Calculated properties

Formula	Space group	Case	Method	Remark	Electron affinity [eV]	experiment
Sb2SeTe2	R3m	sheet, 1 layer	HSE	doubtful	4.50	-
ordered In₀.₅Ga₀.₅P₀.₅As₀.₅	R3m, rhombohedral	(112̄0)-oriented surface, film 6.1 angstroms in thickness	PW91	-	4.50	-
Ga2Al2PAs3	R3m	(11-20) surface, 5.9 Å film	DFT-LDA	-	5.25	-
β-gallium oxide	C2/m, monoclinic	(100)-oriented surface, film 6.1 angstroms in thickness	PBE+D4	-	5.02	electron affinity = 4 eV (single crystal, (100) face, photoemission spectroscopy)
In2AlPAs2	Cm	(010) surface, 6.3 Å film	PBE0@PBE	-	4.07	-
tetragonal gamma-lithium aluminate	-	(001)-oriented surface, film 4.7 angstroms in thickness	PBEsol+D3	-	2.62	-
CdZnSe2	Cm	(010) surface, 8.3 Å film	PBE0@PBE	-	3.44	-
wurtzite Si₀.₅Ge₀.₅	P6₃mc, hexagonal	(101̄0)-oriented surface, H-terminated 16.9 Å slab	AM05	-	3.44	-